Computed values

rVV10 gives HfNbSeTe3 [Pm] a computed band gap of 0.00 eV. optPBE-vdW predicts that Sn2GeSe6 [R-3] has a computed band gap of 0.28 eV. rVV10 gives C7H6N2 [P21] (at a pressure of 1 GPa) a computed band gap of 3.08 eV. PBEsol+DMFT gives Zr3NiLiCuAl3 [P-62c] (at a pressure of 6 GPa) a computed band gap of 0.00 eV. hybrid DFT (HSE06) predicts that Cs2KYBr6 [P4/mmm] (P4/mmm atomic arrangement with 67% mixed pairs) has a computed band gap of 4.76 eV. hybrid DFT (HSE06) predicts that ordered ZnS0.25Se0.5Te0.25 [Pmm2] (at a pressure of 1 GPa) has a computed band gap of 1.80 eV. HSE12s predicts that Ge2SnS3Se3 [P3m1] has a computed band gap of 0.50 eV. DFT (r2SCAN) predicts that CsTlRuBr6 [I-4m2] has a computed band gap of 0.00 eV. DFT (LDA) predicts that Mo3ReS6Te2 [Cm] (at 6 GPa) has a computed band gap of 0.00 eV. PBEsol+DMFT predicts that SbMnSe5 [P21/m] has a computed band gap of 0.00 eV. hybrid DFT (HSE06) predicts that Na2ZnBr4 [Cmmm] (-1% biaxial strain in the (001) plane) has a computed band gap of 4.50 eV. DFT (LDA) gives 1T-VSe2 (at a pressure of 1.5 GPa) a computed band gap of 0.00 eV. r²SCAN+rVV10 gives Ti6O [P-31m] (+2% strain along [0001], no Poisson relaxation) a computed band gap of 0.00 eV. BLYP gives V2NbGa2 [P4/mbm] a computed band gap of 0.00 eV. revTPSS gives Mn6FeInO2 [Fm-3m] a computed band gap of 0.00 eV. LDA (VWN) predicts that Sr4Au3Sb [I4/mmm] (+2% (001) biaxial strain) has a computed band gap of 0.00 eV. rVV10 gives AgF2 [Cmce] (remark: doubtful: a missing or small moment may come from starting with too little spin, or none) a computed band gap of 0.00 eV. In the lab, AgF2 (alpha-AgF2, Pbca) shows a band gap of 2.2 eV (ceramic, spectroscopic ellipsometry). HISS gives Lu2Br5 [P21/m] a computed band gap of 0.00 eV. evGW0@r²SCAN predicts that SrLa2SnO6 [R-3] (in the unit cell of CaLa2SnO6) has a computed band gap of 6.66 eV. evGW0@PBEsol predicts that h-WO3 [P6/mmm] ([1-100]–[0001] shear strain: +1.12%) has a computed band gap of 1.53 eV. As measured, WO3 (P6/mmm) has a band gap of 2.81 eV (nanostructure, UV-vis diffuse reflectance). hybrid DFT (HSE06) gives CsYbS2 [P63/mmc] (remark: doubtful: two programs disagree under PBEsol; 4f levels left out) a computed band gap of 3.13 eV. DFT (r2SCAN) predicts that CsLuCdSe3 [Cmcm] (on the lattice of CsLuCdTe3) has a computed band gap of 2.35 eV. SCAN0 predicts that ordered Mg0.25Hg0.75Se [C2/m] has a computed band gap of 1.45 eV. PBEsol+D3(BJ) gives C11H7AuIN [P-1] (at 8 GPa) a computed band gap of 1.95 eV. hybrid DFT (HSE06) gives Fe2Mn [P-3m1] a computed band gap of 0.00 eV. DFT-PBEsol gives Ti2Fe2RhPdAl2 [P-4m2] a computed band gap of 0.00 eV. BLYP gives Co2Ga2Ge [P-3m1] (+2% biaxial strain in the (0001) plane, other dimensions held) a computed band gap of 0.00 eV. DD-r²SCANH predicts that C2H6Zn [P21/c] (at a pressure of 2 GPa) has a computed band gap of 6.80 eV. PBEsol+DMFT predicts that FeCuGa2 [P4/mmm] (ε_[001] = -2.4%, uniaxial) has a computed band gap of 0.00 eV. HISS+SOC gives LaZnGa [C2/m] a computed band gap of 0.00 eV. AM05 predicts that ordered LaNi2Ga0.5Al1.5 [P-4m2] has a computed band gap of 0.00 eV. hybrid DFT (HSE06) predicts that Y5Lu3Sb8 [R-3m] (in the unit cell of Y5Sc3Sb8) has a computed band gap of 0.00 eV.